[PBEsol] Al2TaTi in Pmmm, P = 3 GPa: average volume per atom = 15.7 Å³ per atom
[GLLB-SC] M'-TaYO4 in P2/c, (010)-plane biaxial strain: +1%: theoretical minimum direct band gap = 6.973 eV; vs experiment: unstrained TaYO4 (C2/c): optical gap = 5.0 eV (single crystal, absorption edge from Tauc plots of polarized transmittance)
[PBEsol] NbCu2LaBa2O8 in P4/mmm (remark: doubtful): DOS within ~0.4 eV of EF = 0.163 states/eV per atom
[PBEsol] Zr2PbCaO6 in P4/mmm: E_form = -2.89 eV/atom
[PBE] MgGeO3 in R32, (11-20)-plane biaxial strain: -0.8%: average volume per atom = 9.9 Å³ per atom; vs experiment: unstrained MgGeO3 (C2/c): volume = 10.88 Å³/atom (293 K, diffraction)
[r2SCAN] ordered Sc0.75Al0.25N in P21/m, (001)-plane biaxial strain: -2.4%: strain energy Es = 22.11 meV/atom, half-trace of the in-plane stress tensor (compression negative) = -13.99 GPa
[revPBE] δ-WN, -1.5% (11-20) biaxial strain, out-of-plane dimension fixed: DOS within ~0.2 eV of EF = 0.502 states/eV per atom, mean magnitude of the group velocity on the Fermi surface = 7.117 10⁵ m/s, strain energy Es = 13.56 meV/atom, half-trace of the in-plane stress tensor (compression negative) = -14.50 GPa
[PBEsol] InN: E_form = -0.15 eV/atom; vs experiment: formation enthalpy = -0.104 eV/atom (298 K)
[PBE] Zr2HfSiO8 in P-42m, P = 7.5 GPa: average volume per atom = 10.4 Å³ per atom
[PBE+D4] cubic AlN in F-43m, ε_[111] = +1.5%, uniaxial: average volume per atom = 10.5 Å³ per atom; vs experiment: unstrained AlN (P63mc): volume = 10.43 Å³/atom (diffraction)
[optB88-vdW] PbZnS2 in P4mm: average volume per atom = 24.1 Å³ per atom
[PBE] B2SbAs in P-4m2, using the B2SbP cell parameters: theoretical minimum direct band gap = 0.910 eV
[LDA] GeBiSbTe4, sheet (remark: doubtful): ionization energy = 5.12 eV
[PBE] Rh: average volume per atom = 14.0 Å³ per atom; vs experiment: volume = 13.75 Å³/atom (diffraction)
[GFN1-xTB (tight binding)] AlB3As4 in Imm2, P = 3 GPa: average volume per atom = 14.7 Å³ per atom
[PBE] NbZrPb2O6 in P4/mmm, +2.4% [100] uniaxial strain, lateral dimensions fixed: DOS within ~0.2 eV of EF = 0.408 states/eV per atom